Simulation summary

* LaY (P-6m2), +3.6% biaxial strain in the (0001) plane, other dimensions held: DFT (LDA) calculated band gap 0.00 eV [measured: unstrained LaY (phase not stated): band gap = 0 eV (a metal, no gap)]
* As2Se3, two-dimensional crystal, biaxial in-plane strain ε = +2.4%: HSE06@PBE calculated band gap 2.33 eV
* chalcopyrite AgGaS2 (I-42d): SCAN calculated band gap 1.46 eV [measured: band gap = 2.62 eV (298 K)]
* MgCd2ZnTe4 (Cm), +1.5% shear strain between [100] and [010]: DFT (LDA) calculated band gap 1.08 eV
* CuNi4GaSe8 (F-43m), +1.5% biaxial strain parallel to (110), zero out-of-plane strain: DFT (PBE) calculated band gap 0.00 eV
* RuCoNiAl6 (P-3m1): DFT (r2SCAN) calculated band gap 0.00 eV
* cubic SrTiO3, biaxial ε∥ = -2%, (001) plane: GW (G0W0 from LDA) calculated band gap 3.47 eV [measured: unstrained SrTiO3 (cubic perovskite, Pm-3m): band gap = 3.3 eV (indirect, approximate)]
* cubic AlN (F-43m): GW (G0W0 from PBE) calculated band gap 4.69 eV [measured: band gap = 5.34 eV (zincblende)]
* TiN (P-6m2), using the WN cell parameters: DFT (r2SCAN) calculated band gap 0.00 eV [measured: unstrained TiN (rock-salt (B1), Fm-3m): band gap = 0 eV (a metal, no gap)]
* HfSSe (P3m1), +2.25% shear strain between [1-100] and [0001]: GW (G0W0 from PBE) calculated band gap 1.20 eV
* Ge2Si (C2/m), under 2 GPa: GW (G0W0 from PBEsol) calculated band gap 0.94 eV
* SnGe6C (P3m1): rev-vdW-DF2 calculated band gap 0.00 eV
* InOBr (Pmmn), +1.5% strain applied along the [010] axis: DFT (LDA) calculated band gap 1.76 eV
* Nb2CoAlS2 (Pm), -1.5% uniaxial strain along [100]: DFT (LDA) calculated band gap 0.00 eV
* anatase TiO2 (I41/amd), -1% uniaxial strain along [001]: hybrid DFT (HSE06) calculated band gap 3.56 eV [measured: unstrained TiO2 (anatase, I41/amd): band gap = 3.26 eV]
* Mg2STe (R3m): DFT (r2SCAN) calculated band gap 2.07 eV
* rock-salt CeTe, biaxial ε∥ = -0.75%, (001) plane: DFT (PBEsol) calculated band gap 0.00 eV
* HfWN2 (P-3m1), biaxial ε∥ = +0.5%, (10-10) plane: DFT (PBE) calculated band gap 0.00 eV
* Hg3SeTe2 (P3m1), on the lattice of Cd3SeTe2: hybrid DFT (HSE06) calculated band gap 0.00 eV
* In2Ga2AsSb3 (Cm), +1.5% biaxial strain in the (001) plane, other dimensions held: PBE0 calculated band gap 0.78 eV
* Ga3Al2N5 (Imm2): rSCAN calculated band gap 3.10 eV [measured: Al0.4Ga0.6N (alloy, wurtzite, P63mc): band gap = 4.22 eV (film, 295 K, optical transmission)]
* BN, two-dimensional crystal, biaxial in-plane strain ε = -0.75%: HSE06@PBE calculated band gap 5.61 eV
* In5PAs4 (Cm): DFT (r2SCAN) calculated band gap 0.25 eV
* vacancy-ordered double perovskite K2PtBr6 (Fm-3m), +3% biaxial strain in the (001) plane: DFT (PBEsol) calculated band gap 0.63 eV
* Ru3Ni3P4 (Pmm2), +1.6% strain applied along the [001] axis: revPBE calculated band gap 0.00 eV
* RbMgHBr2 (Pmmm): PW91 calculated band gap 4.12 eV
* Pb2SiN2Cl2 (C2/m): GLLB-SC calculated band gap 3.84 eV
* NiAs-type MnSe (P63/mmc), +2% biaxial strain in the (0001) plane: DFT (PBEsol) calculated band gap 0.00 eV [measured: unstrained MnSe (NaCl type, Fm-3m): band gap = 2.5 eV]
* wurtzite LiBr: B3PW91 calculated band gap 6.60 eV [measured: LiBr (rock salt, Fm-3m): band gap = 7.6 eV (mostly low-temperature values)]
* SnGeSSe, sheet, +4% biaxial strain in its plane: LAK calculated band gap 1.80 eV
* ScRe6Ge6 (P6/mmm): DFT (PBE) calculated band gap 0.00 eV
* rhombohedral BaTiO3, biaxial ε∥ = +3%, (0001) plane: GW (G0W0 from PBE) calculated band gap 4.51 eV [measured: unstrained BaTiO3 (tetragonal, P4mm): band gap = 3.3 eV]